First-principles data

Crystal & Space group & Functional & Result & lab value \\
\hline
lead oxymolybdate (Pb$_2$MoO$_5$) & C2/m & PBE & density 6.57 g/cm³; energy above competing phases -20 meV/atom; cohesive energy 5.15 eV/atom & density = 7.1 g/cm³ (single crystal) \\
C3O3N3Br3 & Fmm2 & rev-vdW-DF2 & volume 17.5 Å³ per atom & - \\
CsGeBi & P63mc & r2SCAN+rVV10 & density 6.08 g/cm³; energy above competing phases 109 meV/atom; cohesive energy 2.71 eV/atom & - \\
AuRb$_{3}$Te & Cmcm, orthorhombic & r2SCAN+rVV10 & volume 43.1 Å³ per atom & - \\
full-Heusler Pd$_2$MnSn & - & r2SCAN & largest atomic moment 4.21 μB; magnetisation 0.79 T; size of the spin polarisation at Fermi level 11 %; lead of parallel spins over the best other order 32.7 meV per magnetic atom & ordered moment = 4.2 μB (for Mn), saturation moment per atom = 1.058 μB (saturation magnetisation) \\
C$_2$H$_5$NCl & C2/m & r2SCAN+D4 & formation energy -0.16 eV per atom & - \\
NbCoRuBe & F$\bar{4}$3m & r2SCAN & net magnetic moment 0.00 μB per atom & - \\
K$_3$Au(CN)$_2$ & P$\bar{3}$m1 & r2SCAN & net magnetic moment 0.00 μB per atom & - \\
SrAgAs & P6$_3$/mmc & r2SCAN+rVV10 & bulk modulus 58 GPa & - \\
CuMn$_4$Ti$_3$O$_{12}$ & P1 & r2SCAN & computed band gap 0.00 eV & - \\
CrMnCoSi & F-43m & r2SCAN & density 6.88 g/cm³; energy above competing phases 13 meV/atom; cohesive energy 4.37 eV/atom; states at Fermi level 0.31 per eV per atom & - \\
V$_2$CrSi & Ama2 & r2SCAN & formation energy -0.44 eV per atom & - \\